Simulation summary

ScSbTe3 in R3m by r2SCAN+rVV10 → static dielectric constant ε_0 44
Ag2O3 in Fdd2 by HSE06 → theoretical band gap 1.7 eV
MgCd4O5 in I-4 by r2SCAN+rVV10 → largest principal value of the r2SCAN BTE lattice thermal conductivity tensor at 300 K 7.06 W/(m·K)
TiGeO4 in I41md by r²SCAN (remark: without LO-TO splitting) → maximum zone-center phonon frequency (no LO-TO splitting) 831 cm^-1
Ti3PtN in R-3c by r2SCAN+rVV10 → formation energy from the elements -1.4 eV per atom
HgCd3O4 in Pmn21 by r²SCAN → V/N 17 Å3/atom
spinel CdAl2O4 in Fd-3m, (331) surface by r²SCAN (remark: may be polar) → surface energy σ 1.6 J/m2
Fe3Si in Fm-3m by r²SCAN → elastic shear modulus 49 GPa, elastic modulus 136 GPa; vs observed: shear modulus 88 GPa (experimental value quoted from Rausch and Kayser), Young's modulus 228 GPa (experimental value quoted from Rausch and Kayser)
Cr2F5 (dichromium pentafluoride) in C2/c by r2SCAN+rVV10 → elastic shear modulus 34 GPa, elastic modulus 85 GPa
Ba3SnN in P4/mmm by HSE06 → mass per unit volume 5.34 g/cm^3, energy relative to competing phases 94 meV per atom
(11-23)-oriented MnFe3Si4 surface in R3 by r²SCAN → surface energy σ 2.0 J/m2
Sc6CoRu5 in Immm by r²SCAN → formation energy from the elements -0.5 eV per atom
AcTaO4 in Cmc21 by HSE06 → theoretical band gap 4.9 eV
BiScO4 in I41md, (100) surface by r²SCAN → surface energy σ 1.0 J/m2
Sb2TeS5 in Cmcm by Meep, on r2SCAN+D4 with the gap of HSE06 → extinction ratio of the wire-grid polariser at a wavelength of 365 nm 27.4 dB, wire-grid polarizer transmittance at 365 nm 66 %
Li5YS4 in Immm by r2SCAN+rVV10 → V/N 18 Å3/atom